compound  space group  system  expt.  theory  result
ScVBr6  P-31m, no. 162  under uniaxial strain of -2% in the [1-100] direction  -  rVV10  mean transverse strain 0.397 %
tetragonal SiS2  -  biaxially strained by -0.75% in the (001) plane  unstrained SiS2 (I-42d): volume 21.34 Å³/atom (diffraction)  PBE+D3(BJ)  volume 20.8 Å³ per atom